First-principles data

Calculations on orthorhombic Ni3TiSe2S2 (Cmm2, no. 35) with DFT-r2SCAN yield a formation energy of -0.67 eV atom⁻¹.
Calculations on Ba3Sc2Bi4 (C2/m) with r²SCAN+SOC yield an energy separation of the spin-split valence bands of 0.00 meV, an α (VB spin splitting) of 0.00 eV Å, an energy separation of the spin-split conduction bands of 0.00 meV and a SOC-induced spin-splitting parameter α (conduction band) of 0.00 eV Å.
Experimentally, NaNO3 (R-3c) has a field gradient asymmetry of 0.8 (for O, by NMR) and a quadrupole coupling of 12.5 MHz (for O, for ¹⁷O, by NMR). Calculations on calcite-type sodium nitrate with DFT-r2SCAN yield a magnitude of the N quadrupole coupling constant of 0.099 MHz, a highest zero-field quadrupole resonance frequency of the N nuclei of 0.074 MHz, a Vzz(O) of 21.8 ×10²¹ V/m², a quadrupole asymmetry parameter for oxygen of 0.85, a magnitude of the O quadrupole coupling constant of 13.5 MHz and a highest zero-field quadrupole resonance frequency of the O nuclei of 3.66 MHz.
With DFT-r2SCAN, we obtain for rhombohedral Rh4GaSi3 (R3, no. 146) a Rh 4d PDOS per atom integrated over occupied states of 8.4, a centre of gravity of the occupied Rh 4d states with respect to the Fermi energy of -3.25 eV, a Ga 4s PDOS per atom integrated over occupied states of 1.1, a centre of gravity of the occupied Ga 4s states with respect to the Fermi energy of -7.63 eV, a Ga 4p PDOS per atom integrated over occupied states of 2.1 and a centre of gravity of the occupied Ga 4p states with respect to the Fermi energy of -4.66 eV.